HSE predicts that IrSi3As3 [Cm] has a B (HSE06) of 128 GPa, a G_HSE06 of 86 GPa and an E (HSE06) of 211 GPa.
GGA-PBEsol predicts that Hf3GaN [Cmcm, no. 63] has a B_0 of 170 GPa.
r2SCAN+rVV10 predicts that KBaHfWO6 [F-43m, no. 216] has a rigidity modulus of 116 GPa and a Young's modulus E of 290 GPa.
Experiment gives TiSnO3 (R-3) a band gap of 1.82 eV (powder, diffuse reflectance). HSE gives TiSnO3 [I4/m, no. 87] a calculated E_g^dir of 2.32 eV and a bandgap calculated with spin–orbit coupling (SOC) of 2.31 eV.